Simulation summary

| formula | symmetry | case | lab value | method | remark | volume [Å³/atom] |
|---|---|---|---|---|---|---|
| NiIrMnTa | #47 | - | - | PET-OMat-S (machine-learned potential) | - | 13.8 |
| ZrP2O6F2 | #164 | - | - | vdW-DF3-opt2 | - | 13.8 |
| AuMn3Nb2 | #194 | - | - | r²SCAN | - | 14.0 |
| CoRuCu10 | Cm | Cm order | - | r²SCAN | doubtful | 11.7 |
| CoPdRhZr | #47 | - | - | OFR2 | - | 14.6 |
| C5H10N2O5 | C2/c | at 1.5 GPa | C5H10N2O5 (C2/c) at ambient pressure: volume = 8.90 Å³/atom (150 K, diffraction) | r²SCAN+D3(BJ) | - | 7.9 |
| Au3Sb2 | Ibam | - | - | r²SCAN | - | 22.5 |
| Au3AgPd2Cr2 | #69 | - | - | BEEF-vdW | - | 17.1 |